Relaxed structures from a DFT study of interstitial Pd in ZnTe (F-43m)

They can include metastable forms and reference structures, such as a clean host or a free molecule. Learned potentials proposed many of the starting structures, and made any amorphous part.

A periodic cell (PdTe27Zn27, charge +2, atomic moments summing to 1.8 μB), relaxed in DD-RSH-CAM with forces of up to 0.12 eV/Å left:
55
Lattice="9.1221 0 -9.1221 0 9.1221 -9.1221 9.1221 9.1221 0" pbc="T T T"
Te 10.726 10.671 -16.733
Te 13.67 13.685 -16.723
Te 16.632 16.604 -16.709
Pd 8.381 9.783 -15.829
Zn 9.122 6.076 -15.195
Zn 15.202 12.163 -15.2
Te 10.612 7.622 -13.7
Te 13.676 10.65 -13.681
Te 10.638 13.671 -13.665
Te 16.71 13.678 -13.679
Te 13.637 16.677 -13.626
Te 7.557 10.693 -13.52
Zn 6.087 6.077 -12.152
Zn 12.152 6.096 -12.17
Zn 12.164 12.164 -12.156
Zn 9.123 9.12 -12.148
Te 10.577 4.614 -10.695
Te 13.62 7.658 -10.695
Te 7.587 7.604 -10.638
Te 4.544 10.648 -10.643
Te 10.634 10.648 -10.638
Te 16.709 10.64 -10.64
Te 7.59 13.691 -10.638
Te 13.672 13.681 -10.634
Te 10.633 16.72 -10.62
Zn 12.166 3.193 -9.267
Zn 15.052 6.081 -9.267
Zn 6.079 3.045 -9.119
Zn 3.04 6.086 -9.113
Zn 9.116 6.094 -9.114
Zn 6.083 9.128 -9.116
Zn 12.15 9.131 -9.113
Zn 9.12 12.162 -9.116
Te 7.595 4.56 -7.598
Te 4.556 7.606 -7.606
Te 10.636 7.601 -7.595
Te 7.592 10.647 -7.599
Te 13.677 10.635 -7.594
Te 10.632 13.683 -7.605
Zn 9.126 3.079 -6.072
Zn 6.085 6.096 -6.085
Zn 12.151 6.081 -6.088
Zn 3.052 9.118 -6.072
Zn 9.117 9.13 -6.083
Zn 12.151 12.16 -6.083
Zn 5.933 0.011 -5.945
Te 4.499 4.616 -4.618
Te 7.598 7.602 -4.559
Te 10.636 10.641 -4.56
Zn 3.025 0.014 -3.035
Zn 5.93 3.196 -3.03
Zn 9.116 6.091 -3.042
Zn 6.084 9.13 -3.05
Zn 9.115 12.157 -3.044
Zn 9.113 9.121 -0.022

A periodic cell (PdTe27Zn27, charge +1, atomic moments summing to 0.8 μB), relaxed in HSE06:
55
Lattice="9.1221 0 -9.1221 0 9.1221 -9.1221 9.1221 9.1221 0" pbc="T T T"
Te 10.665 10.663 -16.731
Te 13.789 13.665 -16.719
Te 16.711 16.788 -16.732
Zn 9.09 6.144 -15.159
Zn 12.209 15.219 -15.193
Te 10.636 7.6 -13.681
Te 7.601 10.648 -13.696
Te 13.652 10.594 -13.668
Te 10.664 13.675 -13.71
Te 13.695 16.726 -13.677
Te 16.716 13.666 -13.642
Zn 9.078 9.102 -12.183
Zn 12.156 12.177 -12.17
Zn 6.046 6.086 -12.133
Te 13.642 7.615 -10.689
Te 4.561 10.616 -10.659
Te 10.649 10.59 -10.687
Te 7.587 13.666 -10.706
Te 10.622 16.722 -10.653
Te 10.659 4.545 -10.623
Te 7.599 7.575 -10.64
Te 16.707 10.644 -10.64
Te 13.649 13.666 -10.628
Zn 15.206 6.199 -9.222
Zn 9.098 12.042 -9.232
Zn 6.073 3.047 -9.117
Zn 9.121 6.071 -9.118
Zn 6.033 9.072 -9.143
Zn 12.153 9.118 -9.103
Zn 3.093 12.159 -9.134
Zn 12.106 15.201 -9.141
Pd 7.545 13.656 -7.672
Te 7.597 4.554 -7.605
Te 4.519 7.557 -7.612
Te 10.665 7.566 -7.603
Te 7.591 10.552 -7.61
Te 13.644 10.658 -7.612
Te 10.516 13.65 -7.636
Zn 6.041 0.045 -6.071
Zn 9.12 3.048 -6.094
Zn 6.068 6.07 -6.093
Zn 3.022 9.107 -6.112
Zn 9.147 9.077 -6.065
Zn 12.097 12.152 -6.088
Zn 6.087 12.056 -5.99
Te 4.52 4.543 -4.599
Te 7.585 7.578 -4.571
Te 10.624 10.621 -4.558
Zn 6.029 3.02 -3.084
Zn 3.019 6.048 -3.06
Zn 9.148 6.098 -3.079
Zn 0.024 3.023 -3.011
Zn 6.104 9.12 -3.045
Zn 12.152 9.115 -3.046
Zn 0.028 0.044 -0.02

A periodic cell (PdTe27Zn27, charge +1, atomic moments summing to 0.9 μB), relaxed in DD-RSH-CAM:
55
Lattice="9.1221 0 -9.1221 0 9.1221 -9.1221 9.1221 9.1221 0" pbc="T T T"
Te 10.64 10.643 -16.724
Te 13.775 13.661 -16.724
Te 16.707 16.746 -16.736
Zn 9.123 6.091 -15.196
Zn 15.195 12.02 -15.062
Te 10.623 7.587 -13.697
Te 7.594 10.638 -13.691
Te 10.639 13.672 -13.698
Te 16.708 13.667 -13.662
Te 13.673 16.716 -13.687
Te 13.625 10.583 -13.644
Zn 9.107 9.115 -12.17
Zn 12.159 12.173 -12.165
Zn 15.189 15.206 -12.157
Te 13.621 7.637 -10.7
Te 10.671 10.581 -10.698
Te 7.587 13.673 -10.689
Te 10.641 4.558 -10.637
Te 7.591 7.591 -10.645
Te 4.549 10.632 -10.647
Te 16.709 10.637 -10.646
Te 13.664 13.669 -10.638
Te 10.629 16.717 -10.645
Zn 15.195 6.224 -9.266
Zn 9.116 12.019 -9.269
Zn 9.116 6.08 -9.123
Zn 6.067 9.115 -9.129
Zn 12.16 9.12 -9.109
Zn 3.043 12.162 -9.122
Zn 15.199 12.163 -9.122
Zn 12.152 15.203 -9.127
Pd 7.527 13.642 -7.682
Te 10.543 13.618 -7.663
Te 7.589 4.554 -7.606
Te 4.537 7.582 -7.604
Te 10.64 7.582 -7.61
Te 7.588 10.593 -7.609
Te 13.665 10.643 -7.609
Zn 9.117 3.04 -6.086
Zn 6.077 6.081 -6.086
Zn 12.165 6.084 -6.082
Zn 3.031 9.116 -6.089
Zn 9.126 9.114 -6.079
Zn 15.191 9.127 -6.076
Zn 12.152 12.158 -6.078
Te 4.541 4.556 -4.576
Te 7.586 7.593 -4.567
Te 10.627 10.632 -4.565
Zn 3.03 6.075 -3.051
Zn 0.006 3.036 -3.036
Zn 6.068 3.031 -3.048
Zn 9.127 6.091 -3.049
Zn 6.087 9.122 -3.042
Zn 12.157 9.121 -3.043
Zn 0.005 0.008 -0.008

A periodic cell (PdTe27Zn27, charge +1, atomic moments summing to 0.8 μB), relaxed in r2SCAN+rVV10 with forces of up to 0.12 eV/Å left:
55
Lattice="9.1221 0 -9.1221 0 9.1221 -9.1221 9.1221 9.1221 0" pbc="T T T"
Te 13.662 13.684 -16.836
Te 10.642 10.641 -16.739
Te 16.729 16.7 -16.747
Zn 9.131 6.1 -15.209
Zn 12.138 9.146 -15.191
Zn 15.151 12.257 -15.199
Zn 15.25 18.237 -15.246
Te 10.635 7.604 -13.678
Te 7.602 10.629 -13.684
Te 13.663 10.682 -13.683
Te 10.621 13.673 -13.667
Te 16.732 13.7 -13.656
Te 13.691 16.712 -13.683
Pd 13.404 13.934 -13.431
Zn 12.162 6.091 -12.169
Zn 9.114 9.121 -12.164
Zn 15.195 9.162 -12.152
Zn 6.155 6.117 -12.075
Zn 12.106 12.119 -12.042
Te 13.673 7.614 -10.658
Te 4.56 10.62 -10.674
Te 7.618 13.674 -10.672
Te 10.634 4.568 -10.649
Te 7.617 7.627 -10.581
Te 10.603 10.603 -10.584
Te 16.726 10.645 -10.632
Te 10.647 16.721 -10.638
Te 13.704 13.68 -10.545
Zn 6.116 3.016 -9.074
Zn 3.025 6.113 -9.085
Zn 9.13 6.066 -9.103
Zn 12.181 9.114 -9.101
Zn 6.059 9.159 -9.091
Zn 9.096 12.189 -9.091
Te 7.601 4.565 -7.569
Te 4.552 7.622 -7.573
Te 10.608 7.62 -7.595
Te 13.678 10.621 -7.572
Te 7.564 10.677 -7.569
Te 10.639 13.68 -7.588
Zn 12.152 6.094 -6.212
Zn 3.04 3.049 -6.068
Zn 9.122 3.019 -6.11
Zn 6.068 6.102 -6.061
Zn 9.089 9.159 -6.066
Te 4.558 4.56 -4.557
Te 10.637 10.636 -4.558
Te 7.583 7.623 -4.55
Zn 6.079 3.044 -3.054
Zn 0.01 3.035 -3.029
Zn 9.121 6.128 -3.035
Zn 12.147 9.109 -3.05
Zn 3.023 3.011 -0.064
Zn 6.103 6.104 -0.066
Zn 0.003 0.005 -0.004
